Computed values

* NbVAu₂ (P4/mmm), +1.5% biaxial strain in the (110) plane: DFT (r2SCAN) strain perpendicular to the (110) plane -1.741 %
* HfTi₃Mo₂Pt₂ (I4mm): r²SCAN+SOC density of states N(E) averaged over approximately E_F ± 0.2 eV 0.642 states/eV per atom
* HgSnAsSb (I212121): TM density of states N(E) averaged over approximately E_F ± 0.2 eV 0.069 states/eV per atom
* Cd₂Be₃S₃Se₂ (R3m): PET-MAD-S 1.6 (machine-learned potential) bulk modulus B 67 GPa
* barium bismuthate (R3): DFT (r2SCAN) volume per atom 18 Å3/atom [measured: BaBiO3 (C2/m): volume 16.42 Å³/atom (diffraction)]
* Ga₅AlP₂As₄ (R3), +1.2% uniaxial strain along [1-100]: DFT (LDA) volume per atom 22 Å3/atom
* SrCa₅O₆ (C2/m), -1.5% biaxial strain in the (001) plane: DFT (PBEsol) volume per atom 14 Å3/atom
* fluorine (Fmmm), at 2 GPa: RS-DDH theoretical band gap 10.0 eV
* Ti₂BC (Amm2): DFT (PBEsol) volume per atom 10 Å3/atom
* Ba₂P (Fm-3m): DFT (LDA) bulk modulus B 35 GPa
* Mg₂Zn₄SSe₂Te₃ (Pm): r²SCAN+D4 (remark: doubtful) harmonic mean of the directional hole effective masses 0.338 m_e
* BaSr2V2O8 (R3m): revPBE0 (remark: doubtful: the cell and its end members may not have kept one structure) ΔH_mix relative to Ba₃V₂O₈ (R-3m) and Sr₃V₂O₈ (R-3m) 14.79 meV/atom